First-principles data

compound	space group	case	method	remark	result	experiment
MgZnGa4O8	C2/m, #12	Cd_Ga defect (4-fold site), 1/8 substitution	BEEF-vdW	-	calculated widest gap in the density of states around E_F 1.651 eV; calculated gap between the highest occupied and lowest unoccupied levels 0.000 eV	undoped Zn0.5Mg0.5Ga2O4 (alloy, spinel, Fd-3m): band gap 4.75 eV (single crystal)
tetragonal strontium titanate	I4/mcm, #140	Au_Ti defect, 1/8 substitution	r2SCAN	-	calculated widest gap in the density of states around E_F 0.822 eV; calculated gap between the highest occupied and lowest unoccupied levels 0.000 eV	SrTiO3 (perovskite, I4/mcm): band gap 3.25 eV (single crystal, 8 K, time-gated photoluminescence)
potassium uranate	I4/mmm, #139	Np_U defect, 1/5 substitution	HSE06	doubtful	calculated widest gap in the density of states around E_F 3.752 eV	-
Hg5ZnTe6	Pmm2, #25	Sb_Hg defect (site 1 of 3), 1/10 substitution	HSE06	-	calculated widest gap in the density of states around E_F 0.321 eV; calculated gap between the highest occupied and lowest unoccupied levels 0.000 eV	-
MgGa4O7	C2/c, #15	-	PBEsol0	-	calculated widest gap in the density of states around E_F 5.132 eV; calculated gap between the highest occupied and lowest unoccupied levels 5.132 eV	-
Sn2Ge3Te5	R3m, #160	-	rVV10	-	calculated widest gap in the density of states around E_F 0.515 eV; calculated gap between the highest occupied and lowest unoccupied levels 0.515 eV	-
MgHg4Te5	R3m	neutral Te vacancy (site 4 of 5), 40-atom cell	r2SCAN	-	calculated widest gap in the density of states around E_F 0.338 eV; calculated gap between the highest occupied and lowest unoccupied levels 0.338 eV	-
W3MoS2Te6	Pmm2, #25	S_W^{×} defect (site 2 of 3), 48 atoms per supercell	r2SCAN+rVV10	-	calculated widest gap in the density of states around E_F 0.265 eV; calculated gap between the highest occupied and lowest unoccupied levels 0.265 eV	-
CN	Pnnm, #58	Be_N defect, 12.5% Be-doped	HSE06	-	calculated widest gap in the density of states around E_F 3.129 eV; calculated gap between the highest occupied and lowest unoccupied levels 0.000 eV	-
LiHZnCO4	Pmn21, #31	P_O defect (site 3 of 4), 1/16 substitution	WC	-	calculated widest gap in the density of states around E_F 1.943 eV; calculated gap between the highest occupied and lowest unoccupied levels 0.511 eV	-
clinoenstatite-type magnesium metagermanate	-	Ru_Ge defect, 1/8 substitution	r2SCAN+rVV10	doubtful	calculated widest gap in the density of states around E_F 1.424 eV	undoped MgGeO3 (Pbca): optical gap 5.68 eV (polycrystal, 295 K, diffuse reflectance)
magnesium metavanadate	C2/m, #12	H_O defect (2-fold site), 1/36 substitution	r2SCAN	doubtful: this method may have relaxed the cell to another structure than the given one	calculated widest gap in the density of states around E_F 2.205 eV; calculated gap between the highest occupied and lowest unoccupied levels 0.678 eV	-
Cd2Zn4S3Se3	Pmm2	Te substituting for Se (site 2 of 3), 1 in 6	r2SCAN	-	calculated widest gap in the density of states around E_F 1.455 eV; calculated gap between the highest occupied and lowest unoccupied levels 1.455 eV	-
Ga5AlN2P4	Cm, #8	-	HSE06	-	calculated widest gap in the density of states around E_F 1.154 eV; calculated gap between the highest occupied and lowest unoccupied levels 1.154 eV	-
CdZn7Te8	P3m1, #156	-	r2SCAN	-	calculated widest gap in the density of states around E_F 1.504 eV; calculated gap between the highest occupied and lowest unoccupied levels 1.504 eV	-
AgTl2I3	R-3, #148	-	HSE06	-	calculated widest gap in the density of states around E_F 3.230 eV; calculated gap between the highest occupied and lowest unoccupied levels 3.230 eV	-
titanite-type CaGe2O5	C2/c, #15	Ta_Ge defect (6-fold site), 1/8 substitution	HSE06	-	calculated widest gap in the density of states around E_F 4.424 eV; calculated gap between the highest occupied and lowest unoccupied levels 0.000 eV	-
rhombohedral KNbO3	R3m	-	RS-DDH	-	calculated widest gap in the density of states around E_F 3.932 eV; calculated gap between the highest occupied and lowest unoccupied levels 3.932 eV	-
pyrite-type GeN2	-	-	HSE06	-	calculated widest gap in the density of states around E_F 3.948 eV; calculated gap between the highest occupied and lowest unoccupied levels 3.948 eV	-
AgCd2AlTe4	I-42m, #121	-	PBEsol	-	calculated widest gap in the density of states around E_F 0.863 eV; calculated gap between the highest occupied and lowest unoccupied levels 0.863 eV	-
α-zinc phosphide	-	As_P defect (site 2 of 3), 1/16 substitution	AM05	-	calculated widest gap in the density of states around E_F 0.234 eV; calculated gap between the highest occupied and lowest unoccupied levels 0.234 eV	undoped Zn3P2 (P42/nmc): band gap 1.5 eV
Ba4Au2AsP	P2/m	Cu substituting for Au (site 1 of 2), 1 in 8	HSE06	-	calculated widest gap in the density of states around E_F 1.196 eV; calculated gap between the highest occupied and lowest unoccupied levels 1.196 eV	-
SnGe2Si7	Imm2, #44	Vac_Ge^{×} defect (next to 2 Si and 2 Sn), 50 atoms per supercell	HSE06	-	calculated widest gap in the density of states around E_F 0.218 eV; calculated gap between the highest occupied and lowest unoccupied levels 0.000 eV	-
NaPbIrH6	F-43m, #216	Ni_Ir defect, 1/4 substitution	LDA+SOC	-	calculated widest gap in the density of states around E_F 1.215 eV; calculated gap between the highest occupied and lowest unoccupied levels 0.000 eV	-
Hg3Zn5SSe7	Pm, #6	-	SCAN+rVV10	-	calculated widest gap in the density of states around E_F 0.493 eV; calculated gap between the highest occupied and lowest unoccupied levels 0.493 eV	-
HgIn4P4S	R3m	Se substituting for S, 1 in 4	DD-RSH-CAM	-	calculated widest gap in the density of states around E_F 1.123 eV; calculated gap between the highest occupied and lowest unoccupied levels 1.123 eV	-
AuAlS2	P42/m, #84	Vac_S^{×} defect, 32 atoms per supercell	PBE0	-	calculated widest gap in the density of states around E_F 4.375 eV; calculated gap between the highest occupied and lowest unoccupied levels 4.375 eV	-
Ga3AlSb4	Pm, #6	Ni_Al defect, 1/4 substitution	HSE06	doubtful: the cell isn't fully relaxed	calculated widest gap in the density of states around E_F 0.457 eV; calculated gap between the highest occupied and lowest unoccupied levels 0.000 eV; total spin moment per cell 1.75 μ_B; maximum site-projected spin moment 1.344 μ_B	-
SnSi7C8	Fmm2, #42	-	HSE06	-	calculated widest gap in the density of states around E_F 2.173 eV; calculated gap between the highest occupied and lowest unoccupied levels 2.173 eV	-
CuHg2AlS4	I-4, #82	-	HSE06	-	calculated widest gap in the density of states around E_F 1.365 eV; calculated gap between the highest occupied and lowest unoccupied levels 1.365 eV	-
Zn2HfO4	Pbam, #55	Ta_Hf defect, 1/4 substitution	mBEEF	-	calculated widest gap in the density of states around E_F 2.930 eV; calculated gap between the highest occupied and lowest unoccupied levels 0.000 eV	-
Ba8BO15	Cm, #8	-	LC-ωPBE	doubtful	calculated widest gap in the density of states around E_F 5.578 eV	-